First-principles data

AlCuGaRu (No. 216) by r²SCAN → density of states within about 0.2 eV of the Fermi energy 0.414 states/eV per atom, average v_F 6.820 10⁵ m/s, Drude plasma energy ħω_p averaged over directions 6.558 eV, bulk resistivity × MFP, directional mean 8.843 10⁻¹⁶ Ω m²
IrSiTa (No. 216) by PET-OMat-S (machine-learned potential) → G_VRH 74.82 GPa, Young's modulus (Voigt–Reuss–Hill average) 200.2 GPa, elastic tensor component C11 285.0 GPa, elastic tensor component C12 165.5 GPa, elastic tensor component C44 86.95 GPa, Poisson's ratio ν_H in the Hill approximation 0.338
Na2SnGeTe4 (Fmm2) by TPSSh → computed VBM–CBM gap 0.86 eV
FrRbS2Se2 (No. 12) by PBEsol → avg. NN distance (Se) 2.198 Å, avg. NN distance (S) 2.198 Å
Ni2Si (Pmmn), on the lattice of Ni2Ge by HISS → computed VBM–CBM gap 0.00 eV; vs measured: unstrained Ni2Si (Pnma): band gap = 0 eV (metallic, no gap)
Co2Fe (C2/c), +1.2% uniaxial strain along [010] by SevenNet-0 (machine-learned potential) (remark: without LO-TO splitting) → highest phonon wavenumber at q = 0 (without LO–TO splitting) 243 1/cm
rocksalt NZr, under biaxial strain of +1.6% in the (110) plane by r²SCAN → density of states within about 0.2 eV of the Fermi energy 0.328 states/eV per atom, average v_F 10.18 10⁵ m/s, Drude plasma energy ħω_p averaged over directions 8.651 eV, bulk resistivity × MFP, directional mean 6.991 10⁻¹⁶ Ω m², energy relative to the unstrained structure 9.136 meV atom⁻¹, mean in-plane stress σ_∥ (positive = tensile) 7.471 GPa; vs measured: NZr (Fm-3m): plasma energy = 8.07 eV (at room temperature, by spectroscopic ellipsometry, on an epitaxial film)
BeLiO4V (No. 82), under biaxial strain of +1.5% in the (100) plane by PBEsol → energy relative to the unstrained structure 1.834 meV atom⁻¹, mean in-plane stress σ_∥ (positive = tensile) 1.755 GPa
CN4Si3 (No. 6) by r2SCAN+D3(BJ) → direction-averaged hole mass m_h (harmonic mean) 0.613 mₑ, maximum zone-centre phonon frequency ω_max of the modelled cell 1111 1/cm, mixing enthalpy with respect to Pnnm CN and Pnnm SiN 176.8 meV atom⁻¹
PbS2 (I4/mcm) by PBEsol → maximum zone-centre phonon frequency ω_max of the modelled cell 487.1 1/cm
BeTe4Zn3 (No. 215) by SevenNet-0+D3(BJ) (machine-learned potential) → mixing enthalpy with respect to F-43m ZnTe and F-43m BeTe 15.85 meV atom⁻¹
GeSr4Te5 (No. 139) by r²SCAN → atomic volume 35.8 Å³/atom
3R-S2Ta by rVV10 (remark: without LO-TO splitting) → highest phonon wavenumber at q = 0 (without LO–TO splitting) 384 1/cm; vs measured: S2Ta (2H, P63/mmc): highest zone-centre phonon = 400 cm⁻¹ (Raman spectroscopy)
RbMgAsBrCl5 (P1) by HSE06 → formation energy per atom -1.41 eV/atom
M'-LuO4Ta (No. 13) by HSE06+BSE (remark: doubtful) → E_B of the lowest-lying direct exciton 1.082 eV, excitation energy of the lowest-lying bright excitonic state 5.303 eV, RI at 589 nm (incl. excitons) 2.189
Ca2HgZnSe4 (R3m) by LDA → computed VBM–CBM gap 0.77 eV
In2SnS (I-42d), +1.5% biaxial strain in the (001) plane by SOGGA (remark: without LO-TO splitting) → highest phonon wavenumber at q = 0 (without LO–TO splitting) 229 1/cm
In2Ga2STeSe2 (Pm) by HSE06+D3(BJ) → CBM effective mass 0.19 mₑ
BrOY (No. 166) by PBEsol+D3(BJ) → formation energy per atom -3.17 eV/atom
Al2GeTe (I-42d) by r²SCAN → atomic volume 26.8 Å³/atom
BaCdO4Sn (No. 26) by PBEsol → formation energy per atom -1.84 eV/atom
IrKSe2 (No. 160) by RPA@r2SCAN → formation energy per atom -0.75 eV/atom
KMg4Sb3 (P4/mmm) by AM05 (remark: without LO-TO splitting) → highest phonon wavenumber at q = 0 (without LO–TO splitting) 277 1/cm
Sc2InAl2N5 (I4mm) by LDA (remark: doubtful: it includes the strain energy of another functional's geometry) → formation energy per atom -1.45 eV/atom
Al3As5B2 (No. 44) by PBEsol (remark: without LO-TO splitting) → highest phonon wavenumber at q = 0 (without LO–TO splitting) 595 1/cm
BaPdSi2 (R-3m) by PBEsol (remark: without LO-TO splitting) → highest phonon wavenumber at q = 0 (without LO–TO splitting) 286 1/cm
MgO3Si ilmenite, uniaxial [1-100] strain of +1.5%, laterally clamped by rigid-ion Morse (force field) → energy relative to the unstrained structure 2.208 meV atom⁻¹, σ_uniaxial (tensile > 0) 4.898 GPa
C2Ge2Hf3Ti (No. 156) by PBEsol → bulk modulus B_0 164 GPa
Ca3Li2Al (P4/mmm) by PBEsol (remark: without LO-TO splitting) → highest phonon wavenumber at q = 0 (without LO–TO splitting) 268 1/cm
Au3MgZr2 (No. 123), fixed MgTi2Au3 cell by r²SCAN → nearest-neighbor distance averaged over all atoms 2.811 Å, average distance from the Zr site to its 12 nearest neighbors 2.950 Å
BiHfRh (No. 216) by GW (G0W0 from r2SCAN) → computed VBM–CBM gap 0.54 eV
BeCaTe3Zn (No. 156) by HSE12s → CBM effective mass 0.18 mₑ